Computed values

AlBe4C2N (#156) / diffusion Monte Carlo on cohesion (with LDA's fixed nodes, against r²SCAN) / change in cohesive energy on going from DFT to diffusion QMC: -0.23 eV per atom
Ir2ScB (#227), no spin / DFT-r2SCAN / atomic volume: 14.9 Å3/atom
TaMnCo2As2 (Pmn21) / DFT-PBE / formation energy from the elements: -0.31 eV per atom
HgAgCs2Cl6 (#136) / r²SCAN+rVV10 / magnetic moment: 0.00 Bohr magnetons per atom
Li2CaGe (P63mc) / DFT-HSE06 / calculated direct gap E_g^dir: 1.21 eV / crystal density: 2.48 g/cc / formation energy with respect to competing phases: 17 meV atom⁻¹
KLi(ClO4)2 (P-3), compare: mixture / DFT-PBE / equilibrium volume V_0 (GGA-PBE): 15.03 Å3/atom / PBE formation energy: -0.592 eV per atom
GaMn2AgS4 (#31) / DFT-r2SCAN / formation energy from the elements: -0.88 eV per atom
BeLi2Ge (#216) / DFT-r2SCAN / atomic volume: 12.2 Å3/atom
Zn2AsI (#122) / r²SCAN+rVV10 / atomic volume: 26.8 Å3/atom
wolframite TaInO4 / an optimally tuned hybrid with spin-orbit coupling / calculated band gap: 5.94 eV
AuRbS (#63) / DFT-r2SCAN / magnetic moment: 0.00 Bohr magnetons per atom
BiSrRb (#62) / DFT-r2SCAN / crystal density: 4.78 g/cc / formation energy with respect to competing phases: -51 meV atom⁻¹ / E_coh: 2.49 eV per atom
Sc2MgNa2S5 (#160) / r²SCAN+rVV10 / crystal density: 2.71 g/cc / formation energy with respect to competing phases: 32 meV atom⁻¹ / E_coh: 4.72 eV per atom
ReCl4 (#13) / r²SCAN+rVV10 / crystal density: 4.45 g/cc / E_coh: 3.53 eV per atom
CuFrF3 (#15) / DFT-HSE06 / calculated band gap: 4.90 eV
CuRbSe (#51) / r²SCAN+rVV10 / crystal density: 4.39 g/cc / formation energy with respect to competing phases: 13 meV atom⁻¹ / E_coh: 3.34 eV per atom
In3Rh2La (#191) / DFT-r2SCAN / magnetic moment: 0.05 Bohr magnetons per atom
Cu2Eu2SiAs (#7) / DFT-r2SCAN / magnetic moment: 2.27 Bohr magnetons per atom
Cs4InSbCl12 (P4/mmm) / DFT-HSE06 / calculated band gap: 2.13 eV
HfONH (#62) / r²SCAN+D4 / atomic volume: 10.7 Å3/atom
U3O7 (#71) / DFT-r2SCAN / formation energy from the elements: -3.40 eV per atom; vs observed: U3O7 (β, tetragonal): formation enthalpy -819.1 kcal/mol (298 K)
La2PHBr2 (P3m1), no spin / r²SCAN+rVV10 / calculated band gap: 2.42 eV
FeBiKSbO6 (#146) / DFT-r2SCAN / formation energy from the elements: -1.58 eV per atom
cristobalite-type BPO4 (I-4) / r²SCAN+rVV10 / crystal density: 2.85 g/cc / formation energy with respect to competing phases: -182 meV atom⁻¹ / E_coh: 6.06 eV per atom; vs observed: density 2.81 g/cm³
ScOBr (#59) / r²SCAN+D4 / magnetic moment: 0.00 Bohr magnetons per atom
ScIrIn (Pnma), no spin / DFT-r2SCAN / modulus of rigidity (G): 21 GPa / Young's modulus E: 59 GPa
Ag2PdBr6 (P-31c) / DFT-r2SCAN / atomic volume: 26.7 Å3/atom
Tl8Rb2S5 (#1) / r²SCAN+rVV10 / crystal density: 7.24 g/cc / E_coh: 2.97 eV per atom
Bi2Cd2LiK (#38) / DFT-r2SCAN / formation energy from the elements: -0.34 eV per atom
SiC (#166) / DFT-PBE / atomic volume: 10.7 Å3/atom; vs observed: SiC (R3m): volume 10.36 Å³/atom (diffraction)
Mo3K2O10 (#15) / DFT-r2SCAN / atomic volume: 16.3 Å3/atom; vs observed: volume 16.02 Å³/atom (diffraction)
HgK2O2 (#139) / DFT-PBE / crystal density: 4.59 g/cc / formation energy with respect to competing phases: -250 meV atom⁻¹ / E_coh: 2.72 eV per atom